| Formula | Symmetry | System | Functional | Remark | Average volume per atom [Å³/atom] | observed |
|---|---|---|---|---|---|---|
| post-perovskite manganese metagermanate | - | - | CHGNet 0.3.0 (machine-learned potential) | not the ground state | 10.1 | MnGeO3 (Pbca): volume = 12.07 Å³/atom (diffraction) |
| InN | F-43m | - | GFN1-xTB (tight binding) | - | 17.4 | InN (P63mc): volume = 15.39 Å³/atom (diffraction) |
| rhombohedral C5N4 | R3c, no. 161 | under 3 GPa | HSE06+D3 | - | 12.4 | - |
| triclinic Cd2Sn2HgTe5 | P-1, no. 2 | P-1-ordered, unlike-pair fraction 56% | GGA-PBEsol | - | 28.4 | - |
| hexagonal HfMnC | P-62m, no. 189 | under biaxial strain of -2.4% in the (0001) plane | PET-OMat-S (machine-learned potential) | - | 10.9 | - |
| Pb4CdTe5 | C2/m | at 6 GPa | PET-OMat-S (machine-learned potential) | - | 30.3 | - |
| rhombohedral Mg2LaTaO6 | R-3, no. 148 | uniaxial strain ε = +3% along [11-20] | HSE06 hybrid DFT | - | 13.0 | - |
| orthorhombic PdCrO4 | Cmmm, no. 65 | ↑↑↓ | r2SCAN meta-GGA | doubtful | 10.0 | - |
| rhombohedral Cu2Cr3SbS8 | R-3m, no. 166 | - | r2SCAN+rVV10 | - | 17.8 | - |
| PbGeSO6 | P312 | - | r2SCAN meta-GGA | - | 12.0 | - |
| Y4BSeS2 | P2/m | - | GGA-PBEsol | - | 20.8 | - |
| MnHg3Se4 | P-43m | - | MACE-MPA-0 (machine-learned potential) | - | 29.6 | - |
| La2SbSe | Imma | - | GGA-PBEsol | - | 30.5 | - |
| triclinic Cu2HgSiSeTe3 | P1, no. 1 | - | PET-MAD-S 1.6 (machine-learned potential) | - | 26.8 | - |
| calcite-type iron(III) borate | - | uniaxial strain ε = -2% along [0001] | r2SCAN meta-GGA | - | 8.8 | unstrained FeBO3 (R-3c): volume = 8.95 Å³/atom (diffraction) |
| SrLaAgSTe2 | Cmcm | - | PET-OMAD-S (machine-learned potential) | - | 28.2 | - |